Calculated properties

compound; space group; case; theory; remark; result; experiment
Ba2ScTaO6; No. 123; -2.4% biaxial strain in the (001) plane; DFT (PBE); -; strain perpendicular to the (001) plane 1.659 %; -
CoNiSnSi; P4mm; -1% biaxial strain in the (001) plane; AM05; -; "⟨vF⟩ 3.388 10⁵ m/s; E_strain 1.174 meV/atom; mean in-plane stress (negative in compression) -1.111 GPa"; -
InGa5N6; Cm; +2% uniaxial strain along [100]; GFN1-xTB (tight binding); -; "E_strain 2.044 meV/atom; uniaxial tensile stress (negative in compression) 2.420 GPa"; -
ilmenite CdSnO3; -; -; DFT (PBE); -; average volume per atom 14 A^3/atom; -
SnPtS4; No. 12; +3% biaxial strain in the (001) plane, other dimensions held; PBE+D3(BJ); -; softest optical mode frequency at q = 0 (negative if unstable) 94.82 cm⁻¹; -
B3ScAl2N6; P31m; -; LAK; -; average volume per atom 9 A^3/atom; -
BaAl2HfO6; No. 123; -; r2SCAN meta-GGA; -; "density 7.454 g/cm3; mean NN distance 1.990 Å; lattice constant a 3.735 Å; c-axis lattice parameter 7.439 Å; Hf-site bond length averaged over the 12 nearest neighbours 2.505 Å"; -
Zr2TiN3; No. 11; -; DFT (PBEsol); -; formation energy -1.9 eV atom⁻¹; -
Ba2ZrTiO6; No. 38; -2% biaxial strain in the (100) plane; DFT (PBE); -; softest optical mode frequency at q = 0 (negative if unstable) 54.05 cm⁻¹; -
Co2AgAu; No. 187; +1.5% uniaxial strain along [1-100]; MACE-MPA-0 (machine-learned potential); -; "E_strain 1.373 meV/atom; uniaxial tensile stress (negative in compression) 1.972 GPa"; -
HfTi2N3; No. 164; -; PET-MAD-S 1.6 (machine-learned potential); -; "elastic stiffness constant C44 183.8 GPa; Poisson's ratio (Hill) 0.239; aggregate compressional wave velocity VP 7.140 km/s; polycrystalline transverse sound velocity 4.180 km/s; Debye temperature from elastic constants 634.6 K"; -
WMo3N4; P2/m; +0.5% uniaxial strain along [010]; DFT (PBEsol); -; "lattice constant a 4.898 Å; lattice constant b 2.850 Å; c-axis lattice parameter 5.656 Å; density 11.10 g/cm3; mean NN distance 2.159 Å; distance from tungsten to the closest atom in its first coordination shell 2.155 Å"; -
Ge3SSe5; -; isolated sheet, on the lattice of Pt3SSe5; DFT (PBE); doubtful; IP 5.9 eV; -
Lu2CoNi2B6; No. 65; -; DFT (PBE); -; formation energy -0.6 eV atom⁻¹; -
hcp Ru; -; -; revPBE; -; computed energy band gap 0.0 eV; band gap = 0 eV (a metal, no gap)
NbMnFe4; P-6m2; +3% biaxial strain in the (0001) plane; DFT (PBE); -; net magnetization 1.8 Bohr magnetons per atom; -
Cs3TaO8; No. 121; +1.5% biaxial strain in the (110) plane; PET-OMat-S (machine-learned potential); -; "E_strain 0.819 meV/atom; mean in-plane stress (negative in compression) 0.427 GPa"; -
ordered Hf0.75Zr0.25O2; No. 38; on the lattice of Hf3TiO8; DFT (PBE); -; "mean NN distance 2.054 Å; Zr-site bond length averaged over the 4 nearest neighbours 2.065 Å"; -
Zn2InAl3O8; No. 8; -; optB88-vdW; -; electron band mass 0.29 m_0; -
TiNiCuLi; No. 99; -; PW91; doubtful: it includes the strain energy of another functional's geometry; formation energy -0.1 eV atom⁻¹; -
Li8ZrO6; No. 148; +3.6% shear strain between [11-20] and [1-100]; HSE06@PBE; -; computed Eg (direct) 7.172 eV; -
Cr2OF5; No. 5; -; PBE+U; -; net magnetization 0.6 Bohr magnetons per atom; -
Sn2Ge3Si3; Cm; -; r2SCAN meta-GGA; -; average volume per atom 24 A^3/atom; -
RbLuAsI; No. 160; -; MACE-MPA-0 (machine-learned potential); -; average volume per atom 35 A^3/atom; -
ordered Ta0.25Nb0.75Co2; No. 160; -1% biaxial strain in the (0001) plane; DFT (PBE); -; "lattice constant a 4.704 Å; c-axis lattice parameter 23.44 Å; density 10.33 g/cm3; mean NN distance 2.485 Å; distance from tantalum to the closest atom in its first coordination shell 2.748 Å; longest Ta bond length in the first coordination shell 2.922 Å"; -
K2Bi4S7; No. 15; -; PET-OMAD-S (machine-learned potential); -; average volume per atom 28 A^3/atom; -
Pt3TeSSe4; -; isolated sheet, +1.6% uniaxial strain along a shortest lattice vector, other dimensions held; DFT (PBE); doubtful; E_vac − E_CBM 4.6 eV; -
Au2Pb; No. 227; -0.8% biaxial strain in the (001) plane; r2SCAN meta-GGA; -; "mean NN distance 2.986 Å; distance from lead to the closest atom in its first coordination shell 3.315 Å; longest Pb bond length in the first coordination shell 3.478 Å"; -
NbW2MoTe8; No. 187; -; DFT (PBEsol); -; computed energy band gap 0.0 eV; -
HfGe2VO8; C222; -; DFT (PBE); -; computed energy band gap 0.0 eV; -
TiSiC2; No. 156; +2% biaxial strain in the (0001) plane, other dimensions held; r2SCAN meta-GGA; -; "reciprocal of the direction-averaged inverse hole effective mass 0.646 m_0; E_strain 11.92 meV/atom; mean in-plane stress (negative in compression) 8.540 GPa"; -
SnSb; No. 194; -; DFT (PBE); -; average DOS within approximately ±0.4 eV of the Fermi level 0.458 states/eV per atom; -